Calculated properties

orthorhombic MgSc2Te4 [Ama2, orthorhombic] was studied in DFT-r2SCAN, where its volume equals 37.3 Å³ per atom.
trigonal ordered Hf1.5Zr0.5SiTe [P3m1, trigonal] was studied in MS-B86bl, where its volume equals 21.4 Å³ per atom.
Within DFT-r2SCAN, trigonal Ac2O3 (actinium(III) oxide) [P-3m1, trigonal] (-1% (0001) biaxial strain) is found to have a volume of 18.2 Å³ per atom. In experiments on unstrained Ac2O3 (P-3m1), the volume is 18.16 Å³/atom (diffraction).
Na4Ag2I5Cl [C2/m] was studied in SevenNet-l3i5 (machine-learned potential), where its volume equals 31.9 Å³ per atom.
Within rVV10, hexagonal NbTe2 (niobium(IV) telluride) [P-6m2, hexagonal] (-3% axial strain in the [1-100] direction) is found to have a volume of 27.4 Å³ per atom. Experiment gives unstrained NbTe2 (C2/m) a volume of 26.20 Å³/atom (diffraction).
C6H8As2 [P21/c] was studied in r²SCAN+D3(BJ), where its volume equals 10.6 Å³ per atom.
Within MACE-MPA-0 (machine-learned potential), Ru4Rh3Co [Pm] is found to have a volume of 13.6 Å³ per atom.
tetragonal U2PtC2 [I4/mmm, tetragonal] was studied in MACE-MPA-0 (machine-learned potential), where its volume equals 15.4 Å³ per atom.
Within DFT (LDA), orthorhombic AuNi2Sn2 [Pmma, orthorhombic] is found to have a volume of 16.0 Å³ per atom.
V2CoIrSi2 [P-4m2] (+1% uniaxial strain along [110]) was studied in DFT-PBEsol, where its volume equals 14.3 Å³ per atom.
trigonal BaFeCoO6 [P312, trigonal] (at 1.5 GPa) was studied in r²SCAN-L, where its volume equals 13.2 Å³ per atom.
tetragonal CaFe2Si2 [I4/mmm, tetragonal] was studied in DFT-PBEsol, where its volume equals 14.9 Å³ per atom.
cubic Sc4NiPt3Cu4Sn4 [P-43m, cubic] (+3% (001) biaxial strain) was studied in DFT-PBEsol, where its volume equals 16.5 Å³ per atom.
Fe5Pt6Co [Cmmm] was studied in DFT-r2SCAN, where its volume equals 13.9 Å³ per atom.
Within DFT-r2SCAN, geikielite (magnesium metatitanate) (-4.5% axial strain in the [0001] direction) is found to have a volume of 9.9 Å³ per atom. Experimentally, unstrained MgTiO3 (R-3) has a volume of 10.25 Å³/atom (diffraction).
Within r²SCAN+rVV10, cubic Hf2RuIr [Fm-3m, cubic] is found to have a volume of 16.9 Å³ per atom.